DFT results

Sc2In2GaN5 in R3m, neutral In monovacancy (V_In) (site 2 of 2), 30 atoms per supercell, pure elements as reference
functional: MACE-MPA-0 (machine-learned potential)
formation enthalpy: 1.56 eV

MgLaGa in P-62m
functional: LAK
remark: doubtful: it includes the strain energy of another functional's geometry
formation energy: -0.55 eV atom⁻¹

InLiO in P4/mmm
functional: MACE-MPA-0 (machine-learned potential)
volume per atom: 13.6 Å3/atom

wurtzite GaN in P63mc, (0001) biaxial strain, ε∥ = +0.75%
functional: HSE06@PBE
computed maximum gap around the Fermi energy: 2.844 eV
computed highest occupied to lowest unoccupied eigenvalue gap: 2.844 eV
experiment: unstrained GaN (2H, P63mc): band gap 3.39 eV (300 K)

TiVSi4(001) surface in P2/c, film thickness 8.7 Å
functional: MACE-MPA-0 (machine-learned potential)
surface energy per unit area: 2.02 J m-2

Ge2CO2 in I-4m2, neutral Ge-on-C antisite, 25-atom cell
functional: PBE+D3(BJ)
average outward movement of the atoms coordinating the defect site: 0.325 angstrom
maximum host-atom displacement: 0.334 angstrom

GaAl3O6 in R3
functional: vdW-DF-cx
volume per atom: 9.0 Å3/atom

CaCl2 in R-3m, S substituting for Cl (S_Cl), substituted fraction x = 1/32
functional: HSE03
computed maximum gap around the Fermi energy: 4.563 eV
computed highest occupied to lowest unoccupied eigenvalue gap: 1.447 eV
net magnetic moment of the simulation cell (spin only): 1 μ_B
largest atomic spin magnetic moment: 0.494 μ_B
experiment: undoped CaCl2 (Pnnm): band gap 10.5 eV (single crystal, XPS and quantum yield)

hexagonal La2O2S in P-3m1, (10-11) surface, 9.3 Å film
functional: r²SCAN
mean nearest-neighbor separation: 2.490 angstrom
slab thickness between the outermost nuclei: 7.642 angstrom
separation of the closest pair of atoms: 2.301 angstrom

FeW3Co2Ni2 in Cmm2
functional: GGA-PBEsol
density of states within about 0.4 eV of the Fermi energy: 0.893 states/eV per atom
spin polarisation of the electronic states near the Fermi level: 0.08 %
largest atomic spin magnetic moment: 1.871 μ_B
formation energy referenced to the Pmmm phases of W2CoNi and Fe2CoNi: 6.415 meV atom⁻¹

Hf2ZrSnSe8, ultrathin sheet
functional: revPBE
remark: doubtful: it includes the strain energy of another functional's geometry
ΔE_mix vs. isostructural 2D Hf3ZrSe8 and 2D ZrSn3Se8: 20.57 meV atom⁻¹

Ga7AlP6Sb2 in Pm, neutral Sb-on-Ga antisite (site 6 of 7), 32-atom cell, from the pure elements
functional: MACE-MPA-0 (machine-learned potential)
formation enthalpy: 1.60 eV

H4Pb2CuO4Br2 in P4mm
functional: PBE+U
volume per atom: 16.3 Å3/atom

Ga4SbAs3 in P-43m
functional: GGA-PBE
volume per atom: 25.3 Å3/atom

WS2 in P63/mmc, ultrathin sheet, 3 layers thick
functional: PBE+D3(BJ)
ionization potential (IP): 5.12 eV
experiment: WS2 (R3m): ionisation energy 5.74 eV (film, 1 layer)

beta-GaSe, neutral Ga monovacancy (V_Ga), supercell of 32 atoms
functional: PBEsol+D3(BJ)
computed maximum gap around the Fermi energy: 0.545 eV
computed highest occupied to lowest unoccupied eigenvalue gap: 0.000 eV
experiment: undoped GaSe (P63/mmc): band gap 2.0 eV

WMoC2 in Pmm2
functional: LDA
density of states within about 0.4 eV of the Fermi energy: 0.192 states/eV per atom

wurtzite-derived MgGeN2(100) surface, film thickness 5.5 Å
functional: HSE06@PBE
computed Eg: 2.74 eV
experiment: MgGeN2 (Pna21): band gap 4.28 eV (film, optical transmittance)

Ga3PN2 in P-1
functional: GGA-PBEsol
formation energy: -0.13 eV atom⁻¹

Pd4S in P-421c, (100) surface, 7.7 Å film
functional: GGA-PBEsol
surface energy per unit area: 1.58 J m-2

Y2CdZrO6 in P21/c
functional: GGA-PBE
bulk modulus K: 99 GPa

Zr3Ge3N8 in R3, neutral Ge vacancy, 28-atom cell, from the pure elements
functional: GGA-PBEsol
formation enthalpy: 5.19 eV

Si in C2/m, As substituting for Si (site 2 of 4), 1 in 32
functional: r²SCAN
computed highest occupied to lowest unoccupied eigenvalue gap: 0.000 eV

ScZnInO4 in R3m, Li substituting for Zn (Li_Zn), 25% Li-doped
functional: GGA-PBEsol
lattice parameter along the a axis: 3.394 angstrom
unit cell dimension c: 26.26 angstrom
average distance from the dopant site to its 4 nearest neighbors: 2.077 angstrom
relative change in volume per atom: -0.261 %